First-principles data

Task: estimate the r2SCAN+D3(BJ) result for AsPO2F6 in No. 2 (at 8 GPa).
Answer: longest F bond length in the first coordination shell 1.725 Å and dilatation ΔV/V -19.40 %

Task: estimate the r2SCAN+D3(BJ) result for copper aluminum sulfide in No. 6 (at 0.5 GPa).
Answer: lowest zone-center optical phonon frequency (negative if imaginary) 93.00 cm⁻¹

Q: What does LDA give for SrBrCl in No. 216 (remark: doubtful: it includes the strain energy of another functional's geometry)?
A: The mixing energy relative to SrCl2 and SrBr2 in the Fm-3m structure is 18.64 meV atom⁻¹.

Task: estimate the r2SCAN result for Cs2RbPF6 in No. 225.
Answer: average volume per atom 20.2 Å³ per atom

Task: estimate the r2SCAN result for TiCoCuIn in No. 216.
Answer: average volume per atom 14.2 Å³ per atom

Q: What does WC give for Ba2Sr2O3 in No. 35 (remark: doubtful: it includes the strain energy of another functional's geometry)?
A: The mixing energy relative to Ba4O3 and Sr4O3 in the P-43m structure is 7.940 meV atom⁻¹.

Q: What does mBEEF give for Pb2TiNbO6 in No. 123?
A: The ΔH_f is -2.31 eV per atom.

Q: What does HSE06+D3(BJ) give for copper(II) selenite in No. 2 (at 6 GPa) (remark: not the ground state)?
A: The net magnetization is 0.20 μB per atom.
When CuSeO3 (Pnma) at ambient pressure is measured, the saturation moment per atom is 0.16 μB (powder, SQUID magnetometry in 1 T).

Q: What does HSE06 give for InGa5Sb6 in R3 (-2% biaxial strain in the (0001) plane)?
A: The calculated band-gap energy is 0.65 eV.

Q: What does PET-OMat-S (machine-learned potential) give for vacancy-ordered double perovskite cesium hexabromozirconate?
A: The longitudinal sound velocity v_l (polycrystalline) is 1.852 km s⁻¹, the polycrystalline shear wave velocity is 0.971 km s⁻¹ and the elastic Debye temperature θ_D is 94.82 K.

Task: estimate the PET-OMat-S (machine-learned potential) result for Ga5N2As3 in No. 160 (at 3 GPa) (remark: without LO-TO splitting).
Answer: maximum zone-center phonon frequency (no LO-TO splitting) 594 cm⁻¹

Q: What does SevenNet-l3i5+D3(BJ) (machine-learned potential) give for AgBiOSe in No. 129 (-3% biaxial strain in the (110) plane)?
A: The strain energy is 14.54 meV atom⁻¹ and the half-trace of the in-plane stress tensor (compression negative) is -4.334 GPa.

Q: What does LDA give for Rb2CdZn2O4 in No. 12?
A: The calculated band-gap energy is 1.01 eV.

Task: estimate the MS2 result for Mg2PbGeP2As2 in C2.
Answer: directionally averaged hole effective mass (harmonic mean) 0.232 mₑ

Q: What does r2SCAN give for ZrCuIn in P63/mmc (remark: doubtful)?
A: The electrical resistivity at 300 K is 34.5 μΩ cm.

Task: estimate the BLYP result for Li2GeTe3 in No. 44 (remark: without LO-TO splitting).
Answer: maximum zone-center phonon frequency (no LO-TO splitting) 300 cm⁻¹

Task: estimate the PET-OMAD-S (machine-learned potential) result for ZrW5N6 in No. 164.
Answer: average volume per atom 10.3 Å³ per atom

Q: What does HSE06 give for Al4N3P in No. 215?
A: The calculated direct gap E_g,dir is 0.729 eV.

Q: What does optB86b-vdW give for Li2AuSi in No. 216?
A: The density of states N(E) averaged over approximately E_F ± 0.2 eV is 0.258 states/eV per atom and the average electron speed at the Fermi level is 9.587 10⁵ m/s.

Q: What does optB88-vdW give for TiCr2Mn in No. 216?
A: The density of states N(E) averaged over approximately E_F ± 0.2 eV is 0.731 states/eV per atom and the average electron speed at the Fermi level is 3.901 10⁵ m/s.

Task: estimate the MS0 result for GaAlPSb in No. 25 (+3% biaxial strain in the (010) plane).
Answer: average volume per atom 25.8 Å³ per atom

Q: What does revM11 give for aluminium monoxycarbide in No. 115 (+4.5% biaxial strain in the (001) plane)?
A: The calculated band-gap energy is 7.90 eV.

Task: estimate the LDA result for YAuP2 in No. 119 (on the lattice of YNiP2).
Answer: density of states N(E) averaged over approximately E_F ± 0.2 eV 0.199 states/eV per atom and average electron speed at the Fermi level 6.398 10⁵ m/s

Q: What does PBEsol give for RbKS in No. 216?
A: The polycrystalline Poisson's ratio ν (Hill average) is 0.305, the longitudinal sound velocity v_l (polycrystalline) is 3.506 km s⁻¹, the polycrystalline shear wave velocity is 1.859 km s⁻¹ and the elastic Debye temperature θ_D is 188.2 K.